Relaxed structures from a DFT study of interstitial N in ZrSiO4 (I41/amd)

They can include metastable forms and reference structures, such as a clean host or a free molecule. Learned potentials proposed many of the starting structures, and made any amorphous part.

A periodic cell (NO168Si42Zr42, charge -2, atomic moments summing to 0.8 μB), relaxed in r2SCAN:
253
Lattice="-13.2452 0 5.988 -6.6226 -13.2452 0 3.3113 3.3113 14.9701" pbc="T T T"
O -4.541 -8.289 0.291
Si -3.311 -4.98 0.751
O -7.408 -12.736 1.053
O -6.609 -10.378 1.174
O -9.998 -12.801 1.793
O -3.316 -6.209 1.811
O -3.318 -3.761 1.826
Si -6.505 -11.752 2.138
Si -6.619 -4.979 2.234
Zr -3.272 -1.649 2.22
O -7.849 -8.273 2.664
O -5.409 -8.277 2.665
O -5.387 -1.654 2.66
O -1.197 -1.634 2.69
O -12.029 -11.58 3.328
O -7.775 -11.643 3.312
O -7.838 -4.973 3.309
O -5.401 -4.974 3.309
O -5.426 -11.553 3.436
Zr -9.894 -11.599 3.72
Si -6.63 -8.278 3.735
Zr -9.93 -4.969 3.737
Zr -3.305 -4.98 3.725
Si -6.602 -1.649 3.738
O -9.883 -2.89 4.139
O -9.928 -9.5 4.16
O -9.936 -7.061 4.165
O -3.316 -7.065 4.156
O -3.295 -2.883 4.16
O -3.302 -0.441 4.152
O -13.281 -9.481 4.819
O -6.646 -9.474 4.829
O -6.625 -7.051 4.803
O -13.249 -7.034 4.822
O -6.597 -2.876 4.802
O 0.019 -0.467 4.849
O -6.613 -0.435 4.818
Zr -6.628 -11.588 5.197
Si -9.941 -8.284 5.233
Zr -6.616 -4.965 5.229
Si -9.903 -1.691 5.236
Si -3.302 -1.659 5.225
Zr -13.352 -11.59 5.265
Zr -13.239 -4.895 5.268
O -8.739 -11.589 5.649
O -15.496 -11.706 5.697
O -11.198 -11.592 5.663
O -11.137 -4.962 5.663
O -8.704 -4.972 5.661
O -4.528 -4.968 5.655
O -2.089 -4.974 5.659
O -15.351 -8.288 6.318
O -11.164 -8.283 6.303
O -8.727 -8.273 6.31
O -4.532 -8.281 6.303
O -11.084 -1.816 6.328
O -8.667 -1.678 6.289
O -4.521 -1.656 6.302
O -2.089 -1.657 6.31
Si -9.968 -11.589 6.714
Zr -13.261 -8.255 6.73
Zr -6.631 -8.284 6.724
Si -9.921 -4.967 6.739
Si -3.31 -4.965 6.727
Zr -6.613 -1.65 6.733
Si -16.888 -11.737 6.754
Zr -13.142 -1.406 6.774
N -18.447 -12.647 7.196
O -13.289 -10.364 7.154
O -6.635 -10.361 7.163
O -13.244 -6.156 7.164
O -6.624 -6.187 7.154
O -13.234 -3.695 7.156
O -6.61 -3.749 7.151
O -6.637 0.437 7.18
O -0.008 0.431 7.173
O -16.698 -10.443 7.816
O -9.944 -10.37 7.797
O -9.937 -6.198 7.801
O -3.312 -6.184 7.797
O -9.888 -3.769 7.831
O -3.309 -3.744 7.799
O -3.315 0.44 7.799
O -9.643 0.403 7.911
Si -13.264 -11.576 8.237
Si -6.626 -11.585 8.226
Zr -16.578 -8.355 8.211
Zr -9.945 -8.282 8.226
Zr -3.323 -8.281 8.221
Si -6.622 -4.966 8.224
Si -13.24 -4.913 8.22
Zr -9.906 -1.644 8.247
Zr -3.302 -1.647 8.222
O -5.418 -8.274 8.643
O -14.478 -8.284 8.654
O -12.038 -8.273 8.65
O -7.858 -8.274 8.652
O -11.995 -1.687 8.712
O -7.819 -1.696 8.661
O -5.384 -1.65 8.659
O -1.217 -1.653 8.661
O -12.019 -11.578 9.29
O -14.459 -4.951 9.301
O -12.024 -4.95 9.306
O -7.836 -4.971 9.303
O -5.401 -4.96 9.293
O -1.222 1.663 9.304
O 1.217 1.66 9.304
O -14.439 -11.532 9.351
Zr -16.561 -11.605 9.734
Zr -9.933 -11.585 9.718
Si -13.258 -8.274 9.724
Si -6.634 -8.275 9.719
Zr -9.937 -4.965 9.724
Zr -3.313 -4.966 9.719
Si -6.604 -1.656 9.729
Si 0.002 -1.645 9.734
Si -13.234 -1.676 9.753
O -9.948 -9.495 10.149
O -3.348 -7.054 10.127
O -3.303 -2.869 10.149
O -3.305 -0.429 10.149
O -16.544 -9.503 10.152
O -9.948 -7.058 10.151
O -9.913 -2.886 10.17
O -9.931 -0.446 10.196
O -13.238 -9.485 10.807
O -6.637 -9.493 10.791
O -13.256 -7.054 10.795
O -6.634 -7.051 10.785
O -13.253 -2.893 10.822
O -6.606 -2.87 10.807
O -6.615 -0.432 10.796
O 0.001 -0.422 10.799
Zr -13.245 -11.579 11.222
Si -16.558 -8.28 11.216
Si -9.951 -8.277 11.223
Si -3.339 -8.276 11.201
Zr -13.247 -4.968 11.223
Zr -6.631 -4.959 11.219
Si -9.928 -1.671 11.245
Si -3.304 -1.649 11.222
Zr 0.007 1.669 11.229
O -8.723 -4.96 11.648
O -2.096 -4.969 11.647
O -4.537 -4.944 11.631
O -4.526 1.658 11.646
O -17.775 -11.594 11.682
O -15.324 -11.593 11.67
O -11.159 -4.969 11.658
O -2.088 1.666 11.65
O 2.1 1.683 11.659
O -15.34 -8.277 12.293
O -11.17 -8.275 12.295
O -8.734 -8.275 12.294
O -4.557 -8.273 12.272
O -11.144 -1.685 12.321
O -8.705 -1.666 12.314
O -4.525 -1.648 12.291
O -2.086 -1.645 12.293
Zr -13.254 -8.276 12.725
Zr -6.648 -8.254 12.716
Si -9.938 -4.967 12.727
Si -3.324 -4.949 12.711
Zr -13.239 -1.647 12.731
Zr -6.615 -1.647 12.725
Zr 0.008 -1.641 12.728
Si -9.929 1.65 12.73
Si -3.308 1.658 12.722
O -13.236 -10.367 13.15
O -13.249 -6.187 13.15
O -6.672 -6.147 13.109
O -6.611 0.439 13.149
O 0.004 0.449 13.137
O -6.609 -10.358 13.156
O -13.248 -3.745 13.153
O -6.624 -3.727 13.153
O -16.546 -10.372 13.798
O -9.937 -10.368 13.796
O -9.941 -6.186 13.799
O -3.378 -6.164 13.777
O -9.929 -3.75 13.804
O -3.313 -3.732 13.781
O -9.923 0.431 13.807
O -3.308 0.438 13.792
Zr -9.95 -8.277 14.228
Zr -3.353 -8.249 14.218
Si -13.248 -4.965 14.219
Si -6.634 -4.956 14.214
Zr -9.928 -1.656 14.232
Zr -3.304 -1.659 14.221
Si -6.613 1.658 14.222
Si 0.027 1.658 14.226
O -5.508 -8.1 14.532
O -14.477 -8.279 14.645
O -12.041 -8.277 14.64
O -7.837 -1.652 14.649
O -5.399 -1.653 14.642
O -1.218 -1.646 14.645
O -7.892 -8.273 14.654
O -12.021 -1.653 14.655
O -14.468 -4.961 15.288
O -12.027 -4.959 15.289
O -7.85 -4.967 15.293
O -5.415 -4.962 15.285
O 1.236 1.616 15.297
O -7.837 1.656 15.286
O -5.392 1.654 15.292
O -1.212 1.651 15.281
Si -13.256 -8.279 15.721
Si -6.634 -8.262 15.695
Zr -9.936 -4.966 15.727
Zr -3.317 -5.019 15.713
Si -6.616 -1.654 15.717
Zr -9.931 1.662 15.715
Zr -3.295 1.661 15.721
O -16.596 -9.493 16.112
O -9.923 -2.866 16.149
O -3.31 -2.886 16.133
O -9.935 -0.431 16.145
O -3.309 -0.439 16.14
O -9.957 -9.491 16.153
O -9.958 -7.054 16.156
O -13.242 -9.506 16.778
O -6.616 -7.057 16.79
O -13.243 -7.044 16.769
O -13.243 -2.863 16.793
O -6.621 -2.875 16.787
O -6.615 -0.432 16.782
Si -9.936 -8.274 17.237
Zr -13.236 -4.958 17.212
Zr -6.621 -4.975 17.213
Si -9.929 -1.645 17.224
Zr -6.618 1.668 17.217
O -11.139 -4.92 17.624
O -8.712 1.652 17.614
O -4.517 1.665 17.641
O -8.711 -4.963 17.651
O -15.351 -8.283 18.21
O -11.162 -8.272 18.312
O -11.149 -1.63 18.292
O -8.707 -1.64 18.29
Zr -13.276 -8.247 18.731
Si -9.938 -4.944 18.721
Si -9.912 1.674 18.711
O -13.148 -6.121 19.064
O -13.251 -3.716 19.146
O -6.677 2.853 19.146
O -9.908 0.475 19.787
O -9.862 2.921 19.754
Si -13.241 -4.961 20.193
O -14.48 -7.896 20.396
O -12.027 -1.649 20.634

A periodic cell (NO168Si42Zr42, atomic moments summing to 0.8 μB), relaxed in r2SCAN with forces of up to 0.11 eV/Å left:
253
Lattice="-13.2452 0 5.988 -6.6226 -13.2452 0 3.3113 3.3113 14.9701" pbc="T T T"
O -4.543 -8.284 0.324
Si -3.316 -4.974 0.746
O -7.446 -12.924 0.928
O -6.629 -10.389 1.14
O -9.948 -12.806 1.787
O -3.316 -6.197 1.816
O -3.332 -3.765 1.832
Si -6.624 -4.962 2.245
Zr -3.299 -1.667 2.228
Si -6.521 -11.43 2.361
O -7.843 -8.284 2.666
O -5.412 -8.298 2.678
O -5.392 -1.654 2.667
O -1.202 -1.68 2.672
O -12.025 -11.587 3.316
O -7.797 -11.544 3.341
O -7.844 -4.962 3.315
O -5.407 -4.965 3.318
O -5.344 -11.345 3.445
Zr -9.925 -11.59 3.731
Zr -9.934 -4.969 3.741
Zr -3.315 -4.964 3.741
Si -6.61 -1.652 3.74
Si -6.633 -8.269 3.752
O -3.291 -0.431 4.149
O -9.933 -9.501 4.166
O -9.936 -7.063 4.164
O -3.322 -7.055 4.166
O -9.917 -2.881 4.161
O -3.305 -2.87 4.163
O -13.254 -9.503 4.813
O -13.25 -7.064 4.814
O -6.626 -7.041 4.811
O -6.614 -2.872 4.812
O -6.613 -0.433 4.812
O 0.045 -0.425 4.787
O -6.658 -9.468 4.852
Zr -13.25 -11.592 5.241
Si -9.939 -8.281 5.238
Zr -13.247 -4.975 5.237
Zr -6.625 -4.958 5.238
Si -9.926 -1.668 5.241
Si -3.302 -1.646 5.23
Zr -6.606 -11.574 5.285
O -17.813 -11.591 5.666
O -15.359 -11.605 5.67
O -11.151 -11.591 5.655
O -8.71 -11.593 5.663
O -11.153 -4.97 5.663
O -8.714 -4.971 5.66
O -4.535 -4.959 5.661
O -2.095 -4.967 5.662
O -15.347 -8.283 6.311
O -11.161 -8.284 6.308
O -8.724 -8.269 6.315
O -4.534 -8.281 6.31
O -11.132 -1.708 6.321
O -8.701 -1.648 6.308
O -4.523 -1.645 6.302
O -2.085 -1.637 6.306
Si -16.584 -11.595 6.739
Si -9.933 -11.589 6.73
Zr -13.252 -8.283 6.734
Zr -6.631 -8.268 6.741
Si -9.932 -4.973 6.735
Si -3.315 -4.962 6.732
Zr -13.24 -1.698 6.733
Zr -6.616 -1.653 6.734
O -13.257 -3.778 7.142
O -13.246 -10.372 7.158
O -6.619 -10.371 7.176
O -13.248 -6.203 7.163
O -6.626 -6.183 7.159
O -6.626 -3.743 7.16
O -6.618 0.437 7.158
O 0.004 0.435 7.169
N -12.826 0.325 7.496
O -16.558 -10.37 7.806
O -9.93 -10.369 7.803
O -9.94 -6.193 7.806
O -3.319 -6.181 7.803
O -9.912 -3.759 7.813
O -3.311 -3.741 7.803
O -9.972 0.44 7.827
O -3.309 0.44 7.806
Si -13.235 -11.59 8.23
Zr -16.558 -8.284 8.237
Zr -9.942 -8.279 8.231
Zr -3.316 -8.276 8.228
Si -13.249 -4.98 8.232
Si -6.626 -4.963 8.231
Zr -9.935 -1.669 8.236
Zr -3.307 -1.648 8.226
Si 0.008 1.651 8.246
O -14.469 -8.282 8.655
O -12.032 -8.284 8.658
O -7.848 -8.28 8.656
O -5.407 -8.28 8.657
O -11.987 -1.825 8.71
O -5.398 -1.653 8.654
O -1.217 -1.659 8.654
O -7.839 -1.648 8.656
O -14.451 -11.589 9.305
O -12.016 -11.588 9.302
O -14.469 -4.971 9.304
O -12.031 -4.968 9.306
O -7.844 -4.971 9.305
O -5.405 -4.963 9.301
O -1.214 1.653 9.311
O 1.231 1.653 9.311
Zr -9.927 -11.586 9.726
Si -13.252 -8.282 9.73
Si -6.628 -8.282 9.728
Zr -9.938 -4.964 9.729
Zr -3.317 -4.959 9.721
Si -13.229 -1.681 9.738
Si -6.619 -1.652 9.727
Si 0.003 -1.66 9.727
Zr -16.519 -11.582 9.759
O -3.32 -7.052 10.14
O -3.312 -2.87 10.149
O -16.521 -9.49 10.163
O -9.944 -9.497 10.15
O -9.945 -7.058 10.152
O -9.896 -2.881 10.166
O -9.942 -0.434 10.158
O -3.307 -0.431 10.152
O -13.25 -9.5 10.803
O -6.628 -9.5 10.803
O -13.254 -7.062 10.801
O -6.631 -7.059 10.796
O -13.276 -2.877 10.836
O -6.623 -2.871 10.8
O -6.616 -0.431 10.799
O 0.006 -0.44 10.795
Si -16.555 -8.27 11.23
Si -9.95 -8.278 11.222
Si -3.314 -8.272 11.205
Zr -13.251 -4.97 11.23
Zr -6.634 -4.961 11.221
Si -9.926 -1.656 11.229
Si -3.311 -1.652 11.223
Zr -6.605 1.656 11.228
Zr 0.009 1.653 11.231
O -8.723 -4.968 11.647
O -4.539 -4.956 11.645
O -2.097 -4.959 11.646
O -4.523 1.658 11.648
O -17.757 -11.604 11.692
O -15.318 -11.593 11.662
O -11.161 -4.963 11.652
O -2.087 1.671 11.65
O 2.104 1.658 11.657
O -15.341 -8.265 12.307
O -11.168 -8.278 12.296
O -8.733 -8.28 12.294
O -4.537 -8.269 12.277
O -11.147 -1.664 12.301
O -4.529 -1.652 12.296
O -2.092 -1.658 12.295
O -8.708 -1.643 12.304
Zr -13.252 -8.279 12.726
Zr -6.658 -8.267 12.71
Si -9.94 -4.967 12.722
Si -3.318 -4.949 12.713
Zr -13.239 -1.66 12.724
Zr -6.62 -1.652 12.722
Zr -0.002 -1.663 12.718
Si -9.909 1.65 12.744
Si -3.305 1.661 12.723
O -13.249 -6.188 13.148
O -6.658 -6.165 13.12
O -6.625 -3.737 13.148
O -6.608 0.437 13.149
O -0.034 0.429 13.121
O -13.237 -10.369 13.15
O -6.598 -10.372 13.167
O -13.247 -3.75 13.156
O -16.535 -10.37 13.806
O -9.94 -10.366 13.796
O -9.945 -6.188 13.794
O -3.323 -6.174 13.78
O -9.931 -3.75 13.797
O -3.314 -3.74 13.796
O -9.906 0.431 13.814
O -3.308 0.439 13.791
Zr -3.367 -8.248 14.147
Zr -9.952 -8.278 14.222
Si -13.249 -4.971 14.223
Si -6.633 -4.963 14.213
Zr -9.929 -1.661 14.223
Zr -3.31 -1.645 14.216
Si -0.011 1.629 14.216
Si -6.613 1.656 14.222
O -14.471 -8.278 14.65
O -12.036 -8.279 14.649
O -7.879 -8.274 14.644
O -5.48 -8.141 14.555
O -12.022 -1.662 14.643
O -7.839 -1.658 14.647
O -5.398 -1.656 14.645
O -1.224 -1.658 14.642
O -14.469 -4.973 15.294
O -12.03 -4.973 15.296
O -7.846 -4.971 15.293
O -5.407 -4.972 15.282
O 1.19 1.504 15.287
O -7.831 1.654 15.292
O -5.396 1.656 15.297
O -1.234 1.656 15.285
Si -13.253 -8.28 15.723
Si -6.642 -8.258 15.696
Zr -9.94 -4.971 15.717
Zr -3.319 -4.95 15.712
Si -6.618 -1.658 15.717
Zr -9.92 1.649 15.722
Zr -3.307 1.66 15.72
O -16.554 -9.498 16.137
O -9.946 -9.497 16.147
O -9.946 -7.058 16.147
O -9.933 -2.881 16.142
O -3.311 -2.875 16.146
O -9.935 -0.443 16.145
O -3.311 -0.434 16.139
O -13.252 -9.499 16.797
O -13.25 -7.062 16.796
O -6.62 -7.059 16.793
O -13.247 -2.879 16.789
O -6.617 -2.88 16.787
O -6.619 -0.44 16.79
Si -9.939 -8.278 17.219
Zr -13.249 -4.972 17.216
Zr -6.63 -4.967 17.213
Si -9.934 -1.662 17.216
Zr -6.611 1.65 17.214
O -11.16 -4.968 17.641
O -8.718 -4.972 17.64
O -8.7 1.635 17.619
O -4.522 1.658 17.641
O -15.35 -8.253 18.277
O -11.157 -8.28 18.295
O -11.154 -1.662 18.287
O -8.713 -1.666 18.286
Zr -13.253 -8.287 18.718
Si -9.939 -4.972 18.711
Si -9.908 1.654 18.704
O -13.255 -6.194 19.14
O -13.256 -3.754 19.136
O -6.632 2.867 19.141
O -9.912 0.429 19.77
O -9.859 2.887 19.753
Si -13.255 -4.973 20.21
O -12.032 -1.662 20.629

A periodic cell (NO168Si42Zr42, charge +2, atomic moments summing to 0.8 μB), relaxed in r2SCAN with forces of up to 0.21 eV/Å left:
253
Lattice="-13.2452 0 5.988 -6.6226 -13.2452 0 3.3113 3.3113 14.9701" pbc="T T T"
O -4.491 -8.286 0.293
Si -3.308 -4.983 0.743
O -6.836 -10.289 1.104
O -3.306 -6.205 1.814
O -3.303 -3.763 1.817
O -9.967 -12.779 1.905
Si -6.623 -4.949 2.248
Zr -3.292 -1.694 2.248
Si -7.925 -10.284 2.257
O -5.425 -8.241 2.6
O -1.203 -1.649 2.646
N 0.46 0.406 2.638
O -5.386 -1.648 2.682
O -7.847 -8.676 2.772
O -12.021 -11.537 3.312
O -7.846 -4.951 3.312
O -5.401 -4.976 3.312
O -7.978 -11.337 3.439
Zr -3.301 -4.993 3.742
Si -6.611 -1.647 3.75
Si -6.507 -8.317 3.782
Zr -9.929 -4.917 3.766
Zr -10.041 -11.688 3.905
O -10.03 -9.51 4.114
O -9.903 -7.073 4.145
O -3.315 -7.084 4.154
O -9.913 -2.857 4.163
O -3.302 -2.903 4.162
O -3.292 -0.48 4.208
O -13.252 -9.51 4.812
O -6.448 -9.537 4.823
O -13.244 -7.069 4.808
O -6.676 -7.07 4.762
O -6.617 -2.874 4.815
O -6.604 -0.423 4.818
O -0.016 -0.441 4.901
Si -9.932 -8.312 5.22
Zr -13.246 -4.983 5.229
Zr -6.616 -4.955 5.235
Si -9.914 -1.644 5.244
Zr -13.299 -11.593 5.271
Zr -6.635 -11.614 5.28
Si -3.303 -1.716 5.268
O -15.356 -11.588 5.678
O -11.183 -11.627 5.72
O -8.746 -11.623 5.724
O -17.782 -11.529 5.661
O -11.143 -4.973 5.662
O -8.71 -4.976 5.652
O -4.529 -4.988 5.656
O -2.089 -4.976 5.653
O -8.692 -8.353 6.266
O -15.31 -8.293 6.317
O -11.14 -8.287 6.302
O -4.532 -8.257 6.314
O -11.131 -1.696 6.31
O -8.693 -1.656 6.31
O -4.533 -1.685 6.319
O -2.096 -1.689 6.342
Si -16.58 -11.594 6.749
Zr -13.217 -8.289 6.742
Si -9.92 -4.991 6.736
Si -3.306 -4.981 6.729
Zr -13.216 -1.737 6.738
Si -9.956 -11.611 6.802
Zr -6.612 -8.287 6.758
Zr -6.613 -1.661 6.753
O -6.626 -6.196 7.143
O -13.26 -3.797 7.128
O -13.256 -10.38 7.172
O -6.629 -10.379 7.17
O -13.236 -6.213 7.159
O -6.623 -3.76 7.155
O -6.64 0.432 7.173
O 0.005 0.44 7.184
O -19.517 -12.86 7.276
O -16.576 -10.378 7.825
O -9.957 -10.378 7.841
O -9.918 -6.218 7.795
O -3.302 -6.198 7.803
O -9.895 -3.779 7.811
O -3.315 -3.763 7.805
O -9.94 0.419 7.803
O -3.333 0.416 7.854
Si -13.25 -11.598 8.25
Zr -16.516 -8.287 8.238
Zr -9.926 -8.29 8.244
Zr -3.301 -8.281 8.233
Si -13.235 -4.993 8.23
Si -6.621 -4.981 8.228
Zr -9.92 -1.699 8.23
Zr -3.304 -1.672 8.253
Si -0.004 1.655 8.258
O -14.453 -8.289 8.664
O -12.015 -8.286 8.657
O -7.833 -8.279 8.656
O -5.402 -8.275 8.661
O -11.982 -1.902 8.653
O -7.832 -1.664 8.666
O -5.398 -1.662 8.666
O -1.216 -1.656 8.671
O -18.734 -11.791 9.182
O -14.478 -11.599 9.316
O -12.036 -11.591 9.326
O -14.459 -4.976 9.296
O -12.013 -4.977 9.295
O -7.831 -4.988 9.311
O -5.401 -4.98 9.299
O -1.225 1.659 9.325
O 1.218 1.667 9.328
Zr -16.547 -11.618 9.716
Si -13.229 -8.274 9.738
Si -6.618 -8.274 9.738
Zr -9.92 -4.98 9.732
Zr -3.311 -4.971 9.708
Si -6.615 -1.659 9.74
Si -13.203 -1.57 9.695
Si 0.008 -1.65 9.733
Zr -3.315 1.651 9.765
O -16.597 -9.514 10.147
O -9.966 -0.459 10.142
O -9.916 -9.497 10.173
O -9.918 -7.066 10.159
O -3.306 -7.054 10.158
O -9.879 -2.901 10.169
O -3.307 -2.881 10.162
O -3.311 -0.438 10.175
O -13.237 -9.496 10.806
O -6.617 -9.49 10.816
O -13.233 -7.05 10.799
O -6.613 -7.061 10.822
O -6.614 -2.878 10.814
O -13.258 -2.83 10.787
O -6.619 -0.438 10.814
O 0.013 -0.433 10.812
Si -16.559 -8.296 11.228
Si -9.917 -8.276 11.242
Si -3.306 -8.273 11.227
Zr -6.616 -4.963 11.231
Zr -13.234 -4.928 11.211
Si -9.927 -1.673 11.227
Si -3.306 -1.66 11.235
Zr -6.624 1.659 11.245
Zr 0.001 1.655 11.239
O -17.79 -11.597 11.617
O -15.353 -11.6 11.644
O -11.14 -4.959 11.647
O -4.527 -4.955 11.638
O -2.078 -4.959 11.628
O -8.692 -4.991 11.668
O -4.529 1.667 11.671
O -2.089 1.66 11.667
O 2.096 1.691 11.678
O -15.336 -8.298 12.29
O -11.138 -8.274 12.313
O -8.701 -8.267 12.328
O -4.511 -8.273 12.319
O -11.144 -1.673 12.303
O -4.522 -1.655 12.314
O -8.708 -1.641 12.302
O -2.087 -1.646 12.309
Si -16.577 -11.59 12.714
Zr -13.242 -8.269 12.714
Zr -6.606 -8.282 12.717
Si -9.924 -4.964 12.722
Si -3.298 -4.957 12.682
Zr -13.244 -1.669 12.727
Zr -6.624 -1.652 12.727
Zr 0.008 -1.654 12.721
Si -3.306 1.678 12.737
O -13.24 -6.186 13.139
O -13.241 -3.75 13.135
O -13.248 -10.364 13.151
O -6.645 -10.366 13.157
O -6.542 -6.201 13.207
O -6.618 -3.749 13.165
O -6.621 0.44 13.16
O 0.008 0.435 13.163
O -16.58 -10.368 13.785
O -9.917 -10.354 13.817
O -9.935 -6.178 13.806
O -3.283 -6.166 13.768
O -9.918 -3.746 13.8
O -3.274 -3.73 13.761
O -9.955 0.442 13.794
O -3.305 0.457 13.81
Zr -9.94 -8.266 14.232
Zr -3.273 -8.273 14.232
Si -13.252 -4.969 14.205
Si -6.582 -4.955 14.246
Zr -9.936 -1.644 14.214
Zr -3.309 -1.606 14.208
Si -6.622 1.666 14.227
Si 0.006 1.658 14.229
O -14.46 -8.275 14.64
O -12.017 -8.271 14.649
O -5.347 -8.462 14.664
O -7.818 -8.216 14.704
O -12.014 -1.659 14.654
O -1.227 -1.673 14.655
O -7.839 -1.643 14.654
O -5.392 -1.638 14.656
O -14.464 -4.963 15.281
O -12.033 -4.958 15.283
O -7.819 -4.987 15.323
O -7.842 1.667 15.3
O -5.398 1.671 15.299
O -1.205 1.667 15.313
O 1.229 1.676 15.302
O -5.38 -4.868 15.353
Zr -3.213 -4.871 15.582
Si -6.577 -8.386 15.694
Si -13.244 -8.269 15.713
Zr -9.971 -4.954 15.689
Si -6.618 -1.605 15.713
Zr -9.936 1.666 15.724
Zr -3.304 1.675 15.735
O -16.551 -9.492 16.143
O -9.916 -2.874 16.145
O -9.925 -0.425 16.149
O -3.297 -0.428 16.14
O -9.922 -9.48 16.156
O -9.94 -7.039 16.154
O -3.354 -2.88 16.161
O -6.214 -7.038 16.684
O -13.241 -9.482 16.794
O -13.244 -7.051 16.785
O -13.237 -2.869 16.795
O -6.623 -2.829 16.803
O -6.62 -0.406 16.799
Si -9.946 -8.26 17.221
Zr -13.252 -4.957 17.199
Zr -6.761 -4.818 17.218
Si -9.924 -1.649 17.213
Zr -6.62 1.684 17.217
O -11.163 -4.967 17.627
O -8.745 -4.963 17.631
O -4.519 1.671 17.645
O -8.706 1.684 17.658
O -15.335 -8.277 18.297
O -11.154 -8.279 18.301
O -11.141 -1.657 18.289
O -8.7 -1.661 18.286
Zr -13.246 -8.265 18.704
Si -9.968 -4.978 18.718
Si -9.924 1.681 18.731
O -13.215 -6.185 19.122
O -13.219 -3.744 19.132
O -6.618 2.895 19.152
O -9.926 0.438 19.782
O -9.905 2.886 19.841
Si -13.192 -4.969 20.189
O -12.025 -1.669 20.628
